First-principles data

Within r2SCAN+rVV10, Ag3CrSe4 in P-43m is found to have a largest phonon frequency in the Brillouin zone of 287 cm⁻¹, a ⟨ω_ph⟩ of 133 cm⁻¹, a Debye temp. (from avg. phonon frequency) of 254 K, a max. phononic bandgap width of 83 cm⁻¹, an E_ZPE of 24.7 meV atom⁻¹ and a c_v at 298 K of 0.276 J g⁻¹ K⁻¹. BiInS in C2/m was studied in r2SCAN+rVV10, where its largest phonon frequency in the Brillouin zone equals 280 cm⁻¹, its highest longitudinal-optic mode frequency at the Brillouin zone centre equals 273 cm⁻¹, its ⟨ω_ph⟩ equals 136 cm⁻¹, its Debye temp. (from avg. phonon frequency) equals 261 K, its max. phononic bandgap width equals 43 cm⁻¹ and its E_ZPE equals 25.3 meV atom⁻¹. Within DFT (r2SCAN), Na2CuP in Cmcm is found to have a largest phonon frequency in the Brillouin zone of 396 cm⁻¹, a highest longitudinal-optic mode frequency at the Brillouin zone centre of 396 cm⁻¹, a ⟨ω_ph⟩ of 173 cm⁻¹, a Debye temp. (from avg. phonon frequency) of 332 K, a max. phononic bandgap width of 0 cm⁻¹ and an E_ZPE of 32.1 meV atom⁻¹. Within r2SCAN+rVV10, Fe(H2PO2)3 in R-3 is found to have a largest phonon frequency in the Brillouin zone of 2509 cm⁻¹, a ⟨ω_ph⟩ of 817 cm⁻¹, a Debye temp. (from avg. phonon frequency) of 1567 K, a max. phononic bandgap width of 1234 cm⁻¹, an E_ZPE of 151.9 meV atom⁻¹ and a c_v at 298 K of 0.806 J g⁻¹ K⁻¹. PdP3 in Im-3 was studied in DFT (r2SCAN), where its largest phonon frequency in the Brillouin zone equals 459 cm⁻¹, its ⟨ω_ph⟩ equals 262 cm⁻¹, its Debye temp. (from avg. phonon frequency) equals 503 K, its max. phononic bandgap width equals 31 cm⁻¹, its E_ZPE equals 48.8 meV atom⁻¹ and its c_v at 298 K equals 0.432 J g⁻¹ K⁻¹. Within r2SCAN+rVV10, MgCdSe2 in P-4m2 is found to have a largest phonon frequency in the Brillouin zone of 322 cm⁻¹, a highest longitudinal-optic mode frequency at the Brillouin zone centre of 322 cm⁻¹, a ⟨ω_ph⟩ of 158 cm⁻¹, a Debye temp. (from avg. phonon frequency) of 304 K, a max. phononic bandgap width of 63 cm⁻¹ and an E_ZPE of 29.4 meV atom⁻¹. Within r2SCAN+rVV10, BaAg2SnSe4 in I222 is found to have a largest phonon frequency in the Brillouin zone of 249 cm⁻¹, a highest longitudinal-optic mode frequency at the Brillouin zone centre of 249 cm⁻¹, a ⟨ω_ph⟩ of 112 cm⁻¹, a Debye temp. (from avg. phonon frequency) of 215 K, a max. phononic bandgap width of 31 cm⁻¹ and an E_ZPE of 20.9 meV atom⁻¹. Experiment gives BaAg2SnSe4 (I222) a Debye temperature of 160 K (polycrystal, calorimetric, Cp/T against T^2). Rb2PdF6 in Fm-3m was studied in DFT (r2SCAN), where its largest phonon frequency in the Brillouin zone equals 628 cm⁻¹, its highest longitudinal-optic mode frequency at the Brillouin zone centre equals 628 cm⁻¹, its ⟨ω_ph⟩ equals 245 cm⁻¹, its Debye temp. (from avg. phonon frequency) equals 470 K, its max. phononic bandgap width equals 247 cm⁻¹ and its E_ZPE equals 45.5 meV atom⁻¹. Within r2SCAN+U, Li8CoO6 in P6_3cm is found to have a largest phonon frequency in the Brillouin zone of 750 cm⁻¹, a highest longitudinal-optic mode frequency at the Brillouin zone centre of 734 cm⁻¹, a ⟨ω_ph⟩ of 414 cm⁻¹, a Debye temp. (from avg. phonon frequency) of 795 K, a max. phononic bandgap width of 0 cm⁻¹ and an E_ZPE of 77.1 meV atom⁻¹. La3MnAlS7 in P6_3 was studied in DFT (r2SCAN), where its largest phonon frequency in the Brillouin zone equals 493 cm⁻¹, its highest longitudinal-optic mode frequency at the Brillouin zone centre equals 491 cm⁻¹, its ⟨ω_ph⟩ equals 198 cm⁻¹, its Debye temp. (from avg. phonon frequency) equals 379 K, its max. phononic bandgap width equals 65 cm⁻¹ and its E_ZPE equals 36.8 meV atom⁻¹. NiCoF4 in Cmmm was studied in r2SCAN+U, where its largest phonon frequency in the Brillouin zone equals 541 cm⁻¹, its highest longitudinal-optic mode frequency at the Brillouin zone centre equals 540 cm⁻¹, its ⟨ω_ph⟩ equals 281 cm⁻¹, its Debye temp. (from avg. phonon frequency) equals 538 K, its max. phononic bandgap width equals 0 cm⁻¹ and its E_ZPE equals 52.2 meV atom⁻¹. Within r2SCAN+U, ZnMn2GaO6 in P1 (remark: may be too low, without LO-TO splitting) is found to have a largest phonon frequency in the Brillouin zone of 680 cm⁻¹. Sr2VO4 in P2_1/c was studied in r2SCAN+U, where its largest phonon frequency in the Brillouin zone equals 822 cm⁻¹, its highest longitudinal-optic mode frequency at the Brillouin zone centre equals 822 cm⁻¹, its ⟨ω_ph⟩ equals 300 cm⁻¹, its Debye temp. (from avg. phonon frequency) equals 576 K, its max. phononic bandgap width equals 190 cm⁻¹ and its E_ZPE equals 55.9 meV atom⁻¹. Within r2SCAN+U, Cs2UCl6 in P-3m1 is found to have a largest phonon frequency in the Brillouin zone of 301 cm⁻¹, a ⟨ω_ph⟩ of 113 cm⁻¹, a Debye temp. (from avg. phonon frequency) of 217 K, a max. phononic bandgap width of 91 cm⁻¹, an E_ZPE of 21.0 meV atom⁻¹ and a c_v at 298 K of 0.302 J g⁻¹ K⁻¹. Y2SnTe4 in C2/m was studied in r2SCAN+rVV10, where its largest phonon frequency in the Brillouin zone equals 196 cm⁻¹, its highest longitudinal-optic mode frequency at the Brillouin zone centre equals 196 cm⁻¹, its ⟨ω_ph⟩ equals 100 cm⁻¹, its Debye temp. (from avg. phonon frequency) equals 192 K, its max. phononic bandgap width equals 0 cm⁻¹ and its E_ZPE equals 18.6 meV atom⁻¹. Within r2SCAN+U, Ca2NbMoO6 in P2_1/c is found to have a largest phonon frequency in the Brillouin zone of 775 cm⁻¹, a ⟨ω_ph⟩ of 339 cm⁻¹, a Debye temp. (from avg. phonon frequency) of 650 K, a max. phononic bandgap width of 96 cm⁻¹, an E_ZPE of 63.0 meV atom⁻¹ and a c_v at 298 K of 0.538 J g⁻¹ K⁻¹. Within r2SCAN+rVV10, rhombohedral CsGeBr3 is found to have a largest phonon frequency in the Brillouin zone of 213 cm⁻¹, a highest longitudinal-optic mode frequency at the Brillouin zone centre of 210 cm⁻¹, a ⟨ω_ph⟩ of 83 cm⁻¹, a Debye temp. (from avg. phonon frequency) of 159 K, a max. phononic bandgap width of 8 cm⁻¹ and an E_ZPE of 15.4 meV atom⁻¹. L12 TiPd3 was studied in DFT (r2SCAN), where its largest phonon frequency in the Brillouin zone equals 249 cm⁻¹, its ⟨ω_ph⟩ equals 156 cm⁻¹, its Debye temp. (from avg. phonon frequency) equals 299 K, its max. phononic bandgap width equals 0 cm⁻¹, its E_ZPE equals 29.0 meV atom⁻¹ and its c_v at 298 K equals 0.258 J g⁻¹ K⁻¹. CuMnZrS4 in Imma was studied in DFT (r2SCAN) (remark: may be too low, without LO-TO splitting), where its largest phonon frequency in the Brillouin zone equals 377 cm⁻¹. Within r2SCAN+U, Cs3Mo4O4(PO4)3 in P1 is found to have a largest phonon frequency in the Brillouin zone of 1096 cm⁻¹, a highest longitudinal-optic mode frequency at the Brillouin zone centre of 1078 cm⁻¹, a ⟨ω_ph⟩ of 412 cm⁻¹, a Debye temp. (from avg. phonon frequency) of 791 K, a max. phononic bandgap width of 252 cm⁻¹ and an E_ZPE of 76.7 meV atom⁻¹. HgZn3Te4 in Pmn2_1 was studied in r2SCAN+rVV10, where its largest phonon frequency in the Brillouin zone equals 202 cm⁻¹, its highest longitudinal-optic mode frequency at the Brillouin zone centre equals 202 cm⁻¹, its ⟨ω_ph⟩ equals 117 cm⁻¹, its Debye temp. (from avg. phonon frequency) equals 225 K, its max. phononic bandgap width equals 18 cm⁻¹ and its E_ZPE equals 21.8 meV atom⁻¹. YZnPO in R-3m was studied in DFT (r2SCAN), where its largest phonon frequency in the Brillouin zone equals 578 cm⁻¹, its highest longitudinal-optic mode frequency at the Brillouin zone centre equals 578 cm⁻¹, its ⟨ω_ph⟩ equals 248 cm⁻¹, its Debye temp. (from avg. phonon frequency) equals 476 K, its max. phononic bandgap width equals 28 cm⁻¹ and its E_ZPE equals 46.1 meV atom⁻¹. Within r2SCAN+U, Ho2NiB4O10 in P2_1/c is found to have a largest phonon frequency in the Brillouin zone of 1322 cm⁻¹, a highest longitudinal-optic mode frequency at the Brillouin zone centre of 1308 cm⁻¹, a ⟨ω_ph⟩ of 555 cm⁻¹, a Debye temp. (from avg. phonon frequency) of 1065 K, a max. phononic bandgap width of 34 cm⁻¹ and an E_ZPE of 103.3 meV atom⁻¹. Within DFT (r2SCAN), La4Al3O10 in I4/mmm (remark: has imaginary modes; may be too low, without LO-TO splitting) is found to have a largest phonon frequency in the Brillouin zone of 782 cm⁻¹. Within r2SCAN+U, VSiO(PO4)2 in P4/ncc is found to have a largest phonon frequency in the Brillouin zone of 1332 cm⁻¹, a highest longitudinal-optic mode frequency at the Brillouin zone centre of 1332 cm⁻¹, a ⟨ω_ph⟩ of 543 cm⁻¹, a Debye temp. (from avg. phonon frequency) of 1042 K, a max. phononic bandgap width of 138 cm⁻¹ and an E_ZPE of 101.0 meV atom⁻¹. Within r2SCAN+U+rVV10, SnVF2 in C2/m (remark: has imaginary modes; may be too low, without LO-TO splitting) is found to have a largest phonon frequency in the Brillouin zone of 469 cm⁻¹. Within r2SCAN+U, CuNiAuO4 in Imma (remark: may be too low, without LO-TO splitting) is found to have a largest phonon frequency in the Brillouin zone of 572 cm⁻¹. Ag2Ni3F8 in C2/m was studied in r2SCAN+U, where its largest phonon frequency in the Brillouin zone equals 484 cm⁻¹, its highest longitudinal-optic mode frequency at the Brillouin zone centre equals 482 cm⁻¹, its ⟨ω_ph⟩ equals 248 cm⁻¹, its Debye temp. (from avg. phonon frequency) equals 476 K, its max. phononic bandgap width equals 0 cm⁻¹ and its E_ZPE equals 46.1 meV atom⁻¹. Within r2SCAN+U, MnSc2SnO6 in R3 is found to have a largest phonon frequency in the Brillouin zone of 677 cm⁻¹, a highest longitudinal-optic mode frequency at the Brillouin zone centre of 677 cm⁻¹, a ⟨ω_ph⟩ of 351 cm⁻¹, a Debye temp. (from avg. phonon frequency) of 674 K, a max. phononic bandgap width of 15 cm⁻¹ and an E_ZPE of 65.3 meV atom⁻¹. Within DFT (r2SCAN), Zn2GeSiP4 in I-4 is found to have a largest phonon frequency in the Brillouin zone of 488 cm⁻¹, a highest longitudinal-optic mode frequency at the Brillouin zone centre of 487 cm⁻¹, a ⟨ω_ph⟩ of 267 cm⁻¹, a Debye temp. (from avg. phonon frequency) of 512 K, a max. phononic bandgap width of 61 cm⁻¹ and an E_ZPE of 49.6 meV atom⁻¹. K3NdAs2S8 in C2/c was studied in r2SCAN+rVV10, where its largest phonon frequency in the Brillouin zone equals 469 cm⁻¹, its highest longitudinal-optic mode frequency at the Brillouin zone centre equals 469 cm⁻¹, its ⟨ω_ph⟩ equals 188 cm⁻¹, its Debye temp. (from avg. phonon frequency) equals 361 K, its max. phononic bandgap width equals 112 cm⁻¹ and its E_ZPE equals 35.0 meV atom⁻¹. Within DFT (r2SCAN), RuGa2 in Fddd (remark: may be too low, without LO-TO splitting) is found to have a largest phonon frequency in the Brillouin zone of 292 cm⁻¹.